Compound & Symmetry & System & Theory & Remark & Result & experimental value \\
\hline
Cd$_2$SeTe & P$\bar{4}$m2 & - & PBE & - & V/N 33 Å3/atom & - \\
CaCdF4 & P4/mmm & +1.6% biaxial strain in the (100) plane & PBEsol & - & hole eff. mass (directional harmonic avg.) 1.957 m_0; strain energy per atom 2.371 meV/atom; ⟨σ$_∥$⟩ (tension positive) 2.159 GPa & - \\
Ga4P3Sb & R3m & - & GFN1-xTB (tight binding) & - & V/N 24 Å3/atom & - \\
sodium lithium iron fluoride (NaLiFe$_2$F$_6$) & Amm2 & [100] axis strained uniaxially by -1% & PBEsol & - & maximum distance from F to its first-shell neighbors 2.269 angstrom; average lateral strain 0.317 % & - \\
TiSiC$_2$ & P6$_3$mc & [1$\bar{1}$00] axis strained uniaxially by -4.5% & SevenNet-l3i5 (machine-learned potential) & - & lowest optical phonon frequency at Γ (imaginary shown as negative) 76.73 cm⁻¹ & - \\
Ag-Cd compound AgCd & Pm$\bar{3}$m & - & PBE+D3(BJ) & - & C44 59.80 GPa; Poisson's ratio (Hill) 0.391 & - \\
Al$_2$AsSb & P3m1 & - & GW (G0W0@PBE) & - & calculated bandgap energy 1.0 eV & - \\
Li3Ag3I5Br & P3m1 & - & LDA & - & electron effective mass 0.40 m_0 & - \\
gallium aluminum oxide (Ga$_3$AlO$_6$) & Cm & [010] axis strained uniaxially by -0.8% & PBE & - & calculated direct gap E$_g$,dir 2.504 eV & Al0.5Ga1.5O3 (alloy, monoclinic beta, C2/m): band gap = 5.15 eV (film, XPS energy loss onset) \\
Fe3Pt2Pd3Mn4 & P2/m & - & PBEsol & not the ground state & V/N 13 Å3/atom & - \\
ScAlN2 & R-3m & - & HSEsol & doubtful: it includes the strain energy of another functional's geometry & total-energy difference E − E(ordered Cm) -28.29 meV/atom & - \\
tantalum germanide (TaGe) & P6$_3$/mmc & - & r2SCAN & - & electronic density of states near the Fermi level (within about 0.2 eV) 0.777 states/eV per atom; average Fermi velocity 4.232 10⁵ m/s & - \\